[HSEsol] white tin (tin), +1.2% (100) biaxial strain: DOS within ~0.2 eV of EF = 0.417 states/eV per atom, mean Fermi velocity ⟨vF⟩ = 14.14 10⁵ m/s
[BLYP] zincblende boron phosphide [F-43m], uniaxially strained by +1% along [110]: static εr = 8.9 [experiment: unstrained BP (F-43m): static permittivity 11]
[DFT (PBEsol)] CdSnO3 (cadmium metastannate) [Cmcm], lattice parameters set to SrSnO3 values (remark: without LO-TO splitting): highest-frequency Γ mode without LO–TO splitting = 580 cm^-1
[hybrid DFT (HSE06)] Li2TiF6 (lithium hexafluorotitanate) [P-31m]: calculated electronic band gap = 6.88 eV
[DFT (r2SCAN)] CoAu2CuSn2 [Immm], +1.5% uniaxial strain along [100] (remark: not the ground state; doubtful): strain energy = -11.27 meV per atom, uniaxial stress (tension positive) = -1.472 GPa
[hybrid DFT (HSE06)] Zn3CdS4 [R3m], at a pressure of 6 GPa: mean atomic volume = 19.8 A^3/atom
[DFT (PBEsol)] NiInF6 [R-3], uniaxially strained by +3% along [0001] (remark: doubtful): lowest zone-centre optic mode frequency (negative when imaginary) = -96.03 cm^-1
[HSE06+BSE] TaRb2FrO4 [I-42m], +1% (001) biaxial strain: binding energy E_bind of the lowest momentum-direct exciton = 0.745 eV, n at 589 nm including e–h interaction = 1.781
[PET-OMat-S (machine-learned potential)] MgSc2O4 [R3m]: bulk modulus = 142 GPa
[DFT (r2SCAN)] V2HfSi6 [C222]: lowest zone-centre optic mode frequency (negative when imaginary) = 116.3 cm^-1
[DFT (PBEsol)] TlInCl3 [R3], -0.75% biaxial strain in the (0001) plane (remark: without LO-TO splitting): highest-frequency Γ mode without LO–TO splitting = 247 cm^-1
[DFT (r2SCAN)] InSbNAs [R3m], on the lattice of InGaNAs: calculated electronic band gap = 0.00 eV
[PET-OMat-S (machine-learned potential)] MoHf3C4 [Pmmm]: bulk modulus = 255 GPa
[DFT (r2SCAN)] MgRb2SiO4 [I-42m] (remark: without LO-TO splitting): highest-frequency Γ mode without LO–TO splitting = 872 cm^-1
[optB88-vdW] ScYLi2I8 [C2/m]: bulk modulus = 15 GPa
[r²SCAN+D3(BJ)-ATM] LiCd2AlO4 [I-42m]: one-third of the trace of the high-frequency dielectric tensor = 3.678, directionally averaged long-wavelength refractive index = 1.918